{"formula": "Bi2InO4F", "sg": "C2/m", "xc": "DFT-PBEsol", "theoretical largest energy gap near the Fermi level [eV]": 2.220, "theoretical E_gap (HOMO-LUMO) [eV]": 2.220}
{"formula": "Al3PSb2", "sg": "P3m1, no. 156", "xc": "DFT-HSE06", "theoretical largest energy gap near the Fermi level [eV]": 0.970, "theoretical E_gap (HOMO-LUMO) [eV]": 0.970}
{"formula": "germanium(II) oxide", "case": "sheet", "xc": "DFT-HSE06", "theoretical largest energy gap near the Fermi level [eV]": 3.699, "theoretical E_gap (HOMO-LUMO) [eV]": 3.699}
{"formula": "W4S3Se5", "sg": "Pm", "case": "Ta substituting for W (site 3 of 4), 25% Ta", "xc": "r2SCAN+D3(BJ)", "theoretical largest energy gap near the Fermi level [eV]": 0.629, "theoretical E_gap (HOMO-LUMO) [eV]": 0.000}
{"formula": "zinc silicate", "sg": "I-42d, no. 122", "case": "Ru_Zn center, site fraction 1/16", "measured": "undoped Zn2SiO4 (willemite, R-3): band gap = 5.4 eV", "xc": "r2SCANh", "theoretical largest energy gap near the Fermi level [eV]": 1.748, "theoretical E_gap (HOMO-LUMO) [eV]": 1.748}
{"formula": "As2Ga3InSb2", "sg": "Cm, no. 8", "case": "Sn_As center (next to 3 Ga and 1 In), 12.5% Sn substitution", "xc": "DFT-r2SCAN", "theoretical largest energy gap near the Fermi level [eV]": 0.247, "theoretical E_gap (HOMO-LUMO) [eV]": 0.000}
{"formula": "ilmenite-type zinc metatitanate", "sg": "R-3, no. 148", "case": "Ge_Zn center, site fraction 1/8", "measured": "undoped ZnTiO3 (R-3): band gap = 3.1 eV", "xc": "HSE12s", "remark": "doubtful", "theoretical largest energy gap near the Fermi level [eV]": 2.760}
{"formula": "CdHg2S3", "sg": "C2", "case": "Ga substituting for Hg, 1 in 8", "xc": "r2SCAN+D3(BJ)", "theoretical largest energy gap near the Fermi level [eV]": 0.873, "theoretical E_gap (HOMO-LUMO) [eV]": 0.000}
{"formula": "Cd2Zn3Te5", "sg": "R3m", "measured": "Cd0.4Zn0.6Te (alloy, zincblende, F-43m): optical gap = 1.7 eV (film, direct, thermally evaporated, annealed at 400 C in Ar, UV-VIS-NIR spectroscopy)", "xc": "DD-r2SCANH", "theoretical largest energy gap near the Fermi level [eV]": 1.968, "theoretical E_gap (HOMO-LUMO) [eV]": 1.968}
{"formula": "F6Rb3Rh", "sg": "P-1, no. 2", "case": "Ti_Rh center, site fraction 1/4", "xc": "N12", "remark": "doubtful", "theoretical largest energy gap near the Fermi level [eV]": 0.962}
{"formula": "O6Ti2V", "sg": "P4_2/mnm, no. 136", "case": "Va_V^0 center, cell size N_atoms = 36", "xc": "DFT-HSE06", "theoretical largest energy gap near the Fermi level [eV]": 1.934, "theoretical E_gap (HOMO-LUMO) [eV]": 0.000, "largest single-site spin moment (m_max) [μ_B]": 0.112}
{"formula": "I3NbSe", "sg": "C2/c, no. 15", "xc": "r2SCAN+D3(BJ)-ATM", "theoretical largest energy gap near the Fermi level [eV]": 0.894, "theoretical E_gap (HOMO-LUMO) [eV]": 0.894}
{"formula": "kusachiite (copper bismuthate)", "case": "Se_O center, site fraction 1/16", "measured": "undoped Bi2CuO4 (JCPDS 84-1969 phase, P4/ncc): band gap = 1.72 eV (powder, UV-vis diffuse reflectance)", "xc": "DFT-r2SCAN", "remark": "not the ground state", "theoretical largest energy gap near the Fermi level [eV]": 0.513, "theoretical E_gap (HOMO-LUMO) [eV]": 0.513}
{"formula": "ilmenite-type LiNbO3", "sg": "R-3", "case": "Se substituting for O, 1 in 24", "measured": "undoped LiNbO3 (R3c): band gap = 4.09 eV (UV absorption edge)", "xc": "DD-r2SCANH", "theoretical largest energy gap near the Fermi level [eV]": 4.497, "theoretical E_gap (HOMO-LUMO) [eV]": 4.497}
{"formula": "Cu2S3Si", "sg": "Cmc2_1, no. 36", "measured": "Cu2S3Si (Cc): band gap = 2.56 eV (powder)", "xc": "DFT-PBEsol", "theoretical largest energy gap near the Fermi level [eV]": 1.204, "theoretical E_gap (HOMO-LUMO) [eV]": 1.204}
{"formula": "Ge2Se3Sn2Te", "sg": "Pm, no. 6", "case": "I_Te center (3-fold site), site fraction 1/4", "xc": "DFT-HSE06", "theoretical largest energy gap near the Fermi level [eV]": 0.864, "theoretical E_gap (HOMO-LUMO) [eV]": 0.000}
{"formula": "Pb7S2Te5", "sg": "P-1, no. 2", "xc": "optB88-vdW", "theoretical largest energy gap near the Fermi level [eV]": 0.696, "theoretical E_gap (HOMO-LUMO) [eV]": 0.696}
{"formula": "wolframite-type scandium tantalate", "case": "Lu_Ta center, 12.5% Lu substitution", "xc": "DFT-PBEsol", "theoretical largest energy gap near the Fermi level [eV]": 3.945, "theoretical E_gap (HOMO-LUMO) [eV]": 0.000}
{"formula": "BeHg3Se2Te2", "sg": "Pmm2", "xc": "DFT-HSE06", "theoretical largest energy gap near the Fermi level [eV]": 0.245, "theoretical E_gap (HOMO-LUMO) [eV]": 0.245}
{"formula": "Ca3OSi", "sg": "Imma, no. 74", "case": "Sc_Ca center (11-fold site), 4.17% Sc substitution", "measured": "undoped Ca3OSi (Imma): band gap = 0.87 eV (powder, diffuse reflectance)", "xc": "DFT-HSE06", "theoretical largest energy gap near the Fermi level [eV]": 0.305, "theoretical E_gap (HOMO-LUMO) [eV]": 0.000}
{"formula": "K2NiF4-type Ba2O4Zr", "case": "Ti_Zr center, site fraction 1/5", "xc": "DFT-PBEsol", "theoretical largest energy gap near the Fermi level [eV]": 2.608, "theoretical E_gap (HOMO-LUMO) [eV]": 2.608}
{"formula": "GaIn7S3Se5", "sg": "P3m1, no. 156", "case": "Al_In center (site 1 of 7), 14.3% Al substitution", "xc": "DFT-PBEsol", "theoretical largest energy gap near the Fermi level [eV]": 0.538, "theoretical E_gap (HOMO-LUMO) [eV]": 0.538}
{"formula": "Ag2AsF5O", "sg": "Imm2, no. 44", "case": "N_O center, site fraction 1/4", "xc": "HISS", "theoretical largest energy gap near the Fermi level [eV]": 3.533, "theoretical E_gap (HOMO-LUMO) [eV]": 3.533, "net μ_spin per cell [μ_B]": 1, "largest single-site spin moment (m_max) [μ_B]": 0.701}
{"formula": "cubic CaSiO3 perovskite", "sg": "Pm-3m", "case": "Sr substituting for Ca, 7.14% Sr", "xc": "DFT-PBEsol", "theoretical largest energy gap near the Fermi level [eV]": 3.859, "theoretical E_gap (HOMO-LUMO) [eV]": 3.859}
{"formula": "iron dititanate", "sg": "Cmcm, no. 63", "xc": "DFT-PBEsol", "theoretical largest energy gap near the Fermi level [eV]": 0.678, "theoretical E_gap (HOMO-LUMO) [eV]": 0.000}
{"formula": "Bi2Ga2Sb2Te9", "case": "Ge_Sb center in a sheet, site fraction 1/4", "xc": "DFT-HSE06", "theoretical largest energy gap near the Fermi level [eV]": 0.816, "theoretical E_gap (HOMO-LUMO) [eV]": 0.000}
{"formula": "rhombohedral bismuth(III) telluride", "case": "Mn_Bi center, site fraction 1/14", "measured": "undoped Bi2Te3 (tellurobismuthite, R-3m): band gap = 0.15 eV", "xc": "r2SCAN+D3(BJ)", "theoretical largest energy gap near the Fermi level [eV]": 0.874, "theoretical E_gap (HOMO-LUMO) [eV]": 0.000}
{"formula": "ClEu2H3", "sg": "P-3m1, no. 164", "case": "Va_Eu^0 center, cell size N_atoms = 24", "xc": "DFT-r2SCAN", "theoretical largest energy gap near the Fermi level [eV]": 0.671, "theoretical E_gap (HOMO-LUMO) [eV]": 0.000}
{"formula": "beryllia", "sg": "P6_3/m, no. 176", "case": "O_i^0 center, cell size N_atoms = 36", "measured": "undoped BeO (P63mc): band gap = 10.5 eV (300 K, average over anisotropy)", "xc": "revPBE0", "theoretical largest energy gap near the Fermi level [eV]": 8.392, "theoretical E_gap (HOMO-LUMO) [eV]": 8.392}
{"formula": "Bi2O9Si3", "sg": "P6_3/m, no. 176", "case": "Ru_Si center, site fraction 1/6", "xc": "DD-RSH-CAM", "theoretical largest energy gap near the Fermi level [eV]": 5.289, "theoretical E_gap (HOMO-LUMO) [eV]": 5.289}
{"formula": "Br5Cs3Fe", "sg": "I4/mcm, no. 140", "case": "Te_Br center (next to 1 Fe), site fraction 1/20", "xc": "DFT-HSE06", "theoretical largest energy gap near the Fermi level [eV]": 2.373, "theoretical E_gap (HOMO-LUMO) [eV]": 2.373, "net μ_spin per cell [μ_B]": 17, "largest single-site spin moment (m_max) [μ_B]": 3.850}
{"formula": "Hf3S2Se8Ti2", "sg": "C2/m, no. 12", "case": "Va_Hf^0 center (next to 6 Se), cell size N_atoms = 45", "xc": "HSE06+D3(BJ)", "remark": "doubtful: the cell, or its vacuum, may be too small for this result", "theoretical largest energy gap near the Fermi level [eV]": 1.010, "theoretical E_gap (HOMO-LUMO) [eV]": 1.010}